Calculated properties

| compound | symmetry | system | functional | atomic volume [Å^3/atom] | lab value |
|---|---|---|---|---|---|
| B20 chromium monogermanide | - | - | DFT (PBEsol) | 13.0 | - |
| NbW₃Se₅Te₃ | P3m1, No. 156 | under uniaxial strain of -1.5% in the [0001] direction | rVV10 | 23.3 | - |
| nickel subselenide | Cmcm, No. 63 | - | PET-OMAD-S (machine-learned potential) | 13.4 | Ni3Se2 (R32): volume 15.21 Å³/atom (diffraction) |
| ordered YAs₀.₂₅Sb₀.₇₅ | Cmmm, No. 65 | - | MACE-MPA-0 (machine-learned potential) | 28.8 | - |
| half-Heusler ErNiSb | F-43m, No. 216 | - | hybrid DFT (HSE06) | 20.6 | volume 20.55 Å³/atom (diffraction) |
| Cs₂SeS₂ | Cmc2₁, No. 36 | under uniaxial strain of -3% in the [001] direction | DFT (PBEsol) | 32.7 | - |
| technetium(VI) fluoride | R-3, No. 148 | under an applied pressure of 1 GPa | r²SCAN+D3(BJ) | 12.7 | - |
| Zr₂VS₄Se₂ | P3m1, No. 156 | under an applied pressure of 2 GPa | r²SCAN+D3(BJ) | 21.3 | - |
| MnCo₂Fe₈ | C2/m, No. 12 | - | MEAM (force field) | 11.7 | - |
| 3R-tantalum carbosulfide | R-3m, No. 166 | (0001) plane strained biaxially by +2% | HSE06+D3(BJ) | 15.4 | - |
| Li₃AcAs₂ | P-3m1, No. 164 | - | SevenNet-l3i5 (machine-learned potential) | 20.6 | - |
| BaCu₂Si | R3m, No. 160 | - | DFT (r2SCAN) | 21.6 | - |
| MoAu₅ | P-62m, No. 189 | - | DFT (r2SCAN) | 17.2 | - |
| Mo3VS8 | Pmm2 | - | vdW-DF2 | 19.8 | - |
| Ni₅Ag₄ | I4/mmm, No. 139 | - | EAM (force field) | 14.2 | - |
| W₄Ta₃Mo₉ | Pm-3m, No. 221 | (110) plane strained biaxially by +2.4% | EAM (force field) | 16.6 | - |